DFT results

FrIrO₃ [P6₃/mmc, no. 194] | r²SCAN | formation energy: -1.15 eV/atom
C₆H₈MnO₄ [C2/c, no. 15] | r²SCAN+rVV10 | volume: 9.4 Å³/atom; vs measured: volume 9.66 Å³/atom (120 K, diffraction)
CaPd2Zn9 [P6/mmm] | r²SCAN | reflectance (450 nm): 55 % | reflectance (550 nm): 65 % | reflectance (633 nm): 69 % | reflectance (650 nm): 71 %
Sr₉Sn₃O₂ [P3̄m1, no. 164] | r²SCAN | mean Bader charge (Sr): 1.28 e | mean Bader charge (Sn): -2.51 e | mean Bader charge (O): -1.56 e